Simulation summary

crystal  symmetry  system  theory  remark  result  observed
orthorhombic HfGeSi₂O₈  Cmm2, #35  nitrogen-on-oxygen substitution (next to 1 Ge, 1 Hf and 1 Si), substituted fraction x = 1/16  HSE  -  calculated maximum gap around the Fermi energy 2.572 eV; calculated energy gap between occupied and unoccupied states 2.572 eV; net spin magnetic moment per cell 1 μB; maximum local spin moment 0.662 μB  -
rhombohedral Nb₃WMo₂Co₇  R3m, #160  silver-on-molybdenum substitution (8-fold site), substituted fraction x = 1/8  r²SCAN  -  spin polarisation in the vicinity of the Fermi level -20.54 %; maximum local spin moment 1.749 μB  -
trigonal AuAg₄In  P3m1, #156  -  GGA-PBEsol  -  average DOS within approximately ±0.2 eV of the Fermi level 0.267 states/eV per atom  -
orthorhombic GeSiN₂O  Pmm2, #25  neutral antisite silicon on the germanium sublattice, 40-site supercell  DFT-LDA  -  calculated maximum gap around the Fermi energy 3.688 eV; calculated energy gap between occupied and unoccupied states 3.688 eV  -
cubic TiW₃  Fm3̄m, #225  -  r2SCAN+SOC  -  average DOS within approximately ±0.4 eV of the Fermi level 0.807 states/eV per atom  -
tetragonal YInV₂O₈(100) surface  I4̄m2, #119  10.5 Å thick film  TM  -  calculated lowest direct bandgap 2.900 eV  -
hexagonal Hf₃C₂Si  P6₃/mmc, #194  niobium-on-hafnium substitution (3-fold site), substituted fraction x = 1/18  PET-MAD-S 1.6 (machine-learned potential)  -  substitution energy E_sub 0.1 eV  -
tetragonal CdSn₃Se₄(110) surface  P4/mmm, #123  5.9 Å thick film  HSE  doubtful: it includes the strain energy of another functional's geometry  surface energy 0.1 J/m^2  -
famatinite-type Cu₃AsSe₄  -  iridium-on-copper substitution (site 2 of 2), substituted fraction x = 1/12  BLYP  doubtful: it includes the strain energy of another functional's geometry  substitution energy E_sub 0.8 eV  -
monoclinic fergusonite lutetium orthoniobate  -  palladium-on-lutetium substitution, substituted fraction x = 1/4  sX-LDA  -  calculated maximum gap around the Fermi energy 2.025 eV; calculated energy gap between occupied and unoccupied states 2.025 eV; net spin magnetic moment per cell 1 μB; maximum local spin moment 0.677 μB  -
tetragonal CaMgGa₂Al(100) surface  I4̄m2, #119  10.6 Å thick film  r²SCAN  -  surface energy 1.0 J/m^2  -
V3GaO8  Cm  -  PET-OMat-S (machine-learned potential)  -  arithmetic mean of the Voigt and Reuss shear moduli 57.76 GPa; isotropic Young's modulus in the Voigt–Reuss–Hill (VRH) scheme 153.4 GPa; Hill-averaged Poisson ratio 0.328  -
powellite (calcium molybdenum oxide)  -  tungsten-on-calcium substitution, substituted fraction x = 1/4  optPBE-vdW  doubtful: the moment doesn't fit the electron count, so bands are partly filled on this k-mesh  calculated maximum gap around the Fermi energy 2.114 eV; calculated energy gap between occupied and unoccupied states 0.000 eV  undoped CaMoO4 (tetragonal scheelite, I41/a): band gap = 3.79 eV (powder, UV-vis diffuse reflectance)
monoclinic ordered CdS₀.₄Se₀.₄Te₀.₂  Cm, #8  antimony-on-tellurium substitution, substituted fraction x = 1/4  r²SCAN  -  substitution energy E_sub 1.7 eV  -
tetragonal MgY₂Te₄  I4₁/amd, #141  silver-on-magnesium substitution, substituted fraction x = 1/4  HSE  doubtful: it includes the strain energy of another functional's geometry  substitution energy E_sub 2.5 eV  -
SrMgAuAg  R3m  (11-20) surface, 7.0 Å film  GGA-PBEsol  -  calculated E_gap 0.0 eV  -
rhombohedral VSn₂Se₆  R3̄, #148  -  r²SCAN  not the ground state; doubtful  average DOS within approximately ±0.2 eV of the Fermi level 0.434 states/eV per atom  -
tetragonal Y₆Cu₂ZnAg₃  I4mm, #107  -  GGA-PBEsol  -  polycrystalline transverse sound velocity 2.235 km s⁻¹; Debye characteristic temperature from elastic data 266.2 K  -
tetragonal Ti₃Ni₅(110) surface  P4/mmm, #123  8.7 Å thick film  HSE  doubtful: it includes the strain energy of another functional's geometry  surface energy 2.0 J/m^2  -
monoclinic ordered Hg₀.₄Zn₀.₆Te  Cm, #8  neutral antisite mercury on the tellurium sublattice (site 3 of 5), 30-site supercell  r²SCAN  -  mean radial shift ⟨Δr⟩ of the defect's first neighbours (negative if inward) 0.038 Å; max. displacement of host atoms 0.204 Å  -
trigonal Sc₃Rh₂(0001) surface  P3̄m1, #164  11.0 Å thick film  DFT-LDA  doubtful  average DOS within approximately ±0.2 eV of the Fermi level 0.803 states/eV per atom  -
Cr3N  P312  -  HSE  -  average DOS within approximately ±0.4 eV of the Fermi level 0.654 states/eV per atom  -
orthorhombic RuSbP(110) surface  Pmn2₁, #31  10.6 Å thick film  GGA-PBEsol  -  surface energy 1.3 J/m^2  -
NpPd5Al2  Fmmm  neutral Pd vacancy (12-fold site), 32-atom cell, from the pure elements  HSE  doubtful: it includes the strain energy of another functional's geometry  defect formation energy 2.0 eV  -